Calculated properties

PBE run on rock-salt ZrC finished: density of electronic states g(E) within roughly 0.2 eV on either side of the Fermi level = 0.154 states/eV per atom, average electron speed at the Fermi level = 5.636 10⁵ m/s
rigid-ion Morse (force field) run on Mg2SnO4 (Pbam), (010) surface, 9.8 Å film finished: surface energy = 1.22 J m⁻²
vdW-DF-cx run on Al5GaP4Sb2 (P1, triclinic), Sb-site S (next to 4 Al), 1 of 4 replaced (remark: doubtful: it includes the strain energy of another functional's geometry) finished: substitution energy = -1.26 eV
LDA run on Nb3Ti2N5 (P-6m2, hexagonal) finished: cell parameter a = 2.897 Å, c = 13.82 Å
LDA run on LaY2BiSe4 (P4/mmm) finished: density of electronic states g(E) within roughly 0.4 eV on either side of the Fermi level = 0.509 states/eV per atom
SevenNet-0 (machine-learned potential) run on ordered Sn0.5Si0.5O2 (I41/amd, tetragonal) finished: shear modulus (VRH average) = 88.96 GPa, Hill-averaged Young's modulus = 231.5 GPa, second-order elastic constant C11 = 337.0 GPa, second-order elastic constant C12 = 62.71 GPa, second-order elastic constant C13 = 140.8 GPa, second-order elastic constant C33 = 419.6 GPa
AM05 run on Hf2InYO7 (C2, monoclinic) finished: average electron effective mass = 0.61 m0
PBEsol run on B20 MnSi finished: density of electronic states g(E) within roughly 0.2 eV on either side of the Fermi level = 0.683 states/eV per atom, spin polarization ratio near the Fermi energy = -36.50 %, largest single-site spin moment (m_max) = 0.933 μ_B [experiment: ordered moment 0.4 μB (B20, for Mn, approximate, helical ordered state)]
PBEsol run on ordered BeAl0.5Ga1.5O4 (Pm, monoclinic) finished: harmonic mean of the directional hole effective masses = 2.857 m0
rev-vdW-DF2 run on GeMg2Se3 (P-3m1), (11-20) surface, 7.9 Å film finished: E_vac − E_CBM = 3.86 eV
PBEsol run on α-quartz SiO2 finished: calculated largest spacing between adjacent energy levels near the Fermi level = 5.616 eV, calculated occupied-unoccupied gap = 5.616 eV [experiment: band gap 9.0 eV (quartz, approximate)]
SevenNet-0 (machine-learned potential) run on (10-10)-oriented InTi2N3 surface (P-3m1, trigonal), 10.6 Å slab finished: surface energy = 1.03 J m⁻²
PBEsol run on NbTiGe2Si2 (C2, monoclinic) finished: formation energy = -0.55 eV/atom
rSCAN run on Al4YN5 (R-3m, rhombohedral), N-site C (site 1 of 3), doped with 20% carbon (remark: doubtful) finished: total spin moment per cell = 0.234 μ_B, largest single-site spin moment (m_max) = 0.167 μ_B
PET-OMAD-S (machine-learned potential) run on (010)-oriented Nb2TaN3 surface (Cm, monoclinic), 8.8 Å slab finished: surface energy = 2.91 J m⁻²
PET-OMat-S (machine-learned potential) run on Ge2Sb2Te5 (Cm, monoclinic), Ge-site Bi (site 2 of 2), 1 of 8 replaced finished: substitution energy = -0.15 eV
PBE run on ordered In0.5Ga0.5AlO3 (R3, rhombohedral), In-site Cd, 1 of 4 replaced finished: cell parameter a = 5.061 Å, c = 13.76 Å, mean dopant–neighbour distance over the 6 closest atoms = 2.273 Å, atomic volume change ΔΩ/Ω0 = 0.456 %
PBE run on (11-20)-oriented ordered GaAs0.5Sb0.5 surface (R3m, rhombohedral), 6.3 Å slab (remark: doubtful: it includes the strain energy of another functional's geometry) finished: surface energy = 0.46 J m⁻²
PBE run on VTiO4 (Cmmm, orthorhombic), Ti-site Nb, 1 of 4 replaced finished: cell parameter a = 6.568 Å, lattice parameter b = 6.575 Å, c = 2.938 Å, mean dopant–neighbour distance over the 6 closest atoms = 1.994 Å, atomic volume change ΔΩ/Ω0 = 1.839 %
PBEsol run on (010)-oriented Zn4Mg2S3Te3 surface (Cm, monoclinic), 18.5 Å slab finished: surface energy = 0.17 J m⁻²
PBEsol run on WMoSi4 (C2/m), (100) surface, 3.9 Å film finished: work function = 4.48 eV
optB88-vdW run on AlNi (R-3m, rhombohedral) finished: density of electronic states g(E) within roughly 0.2 eV on either side of the Fermi level = 0.393 states/eV per atom, average electron speed at the Fermi level = 6.477 10⁵ m/s
PBEsol run on (100)-oriented TaTiGe2Si2 surface (C2, monoclinic), 8.5 Å slab finished: surface energy = 1.91 J m⁻²
r2SCAN+rVV10 run on Cr2In (I4/mmm), (110) surface, 10.6 Å film (remark: doubtful: it includes the strain energy of another functional's geometry) finished: surface energy = 1.80 J m⁻²
r2SCAN run on anatase HfO2 finished: calculated minimum direct band gap = 5.288 eV [experiment: HfO2 (monoclinic, P21/c): smallest direct gap 5.61 eV (powder, 300 K, diffuse reflectance)]
PBE run on WMoCuAl5 (Cmmm), neutral Cu vacancy, under +1.5% of biaxial strain in the (110) plane (on the ordered crystal's own axes), 32-atom cell, from the pure elements finished: E_form = 1.46 eV
PBE run on ordered In1.5Ga0.5SeS2 (P1, triclinic) finished: mass density = 5.031 g cm⁻³, mean nearest-neighbor separation = 2.528 Å, cell parameter a = 6.637 Å, lattice parameter b = 6.667 Å, c = 7.087 Å, mean S–neighbor distance (4 nearest neighbors) = 2.654 Å
PBE run on Ru2TiTa, (110) film, thickness ~9 Å, Al replacing the outermost Ru atoms finished: work function = 4.38 eV
HSE06@PBE run on InLiAg6S4 (I222, orthorhombic) finished: calculated band gap Eg = 1.65 eV
PBEsol run on (11-20)-oriented hexagonal Y2O2S surface (P-3m1, trigonal), 7.5 Å slab finished: surface energy = 1.28 J m⁻²
r2SCAN run on PtBaSi3 (I4mm, tetragonal), neutral Pt vacancy defect, 25-atom supercell, elemental reference states finished: E_form = 3.38 eV
LDA run on WS2 (P63/mmc, hexagonal), sheet, layer count 3 finished: E_vac − E_CBM = 4.31 eV [experiment: WS2 (R3m): electron affinity 3.62 eV (film, 1 layer, inverse photoemission with UPS)]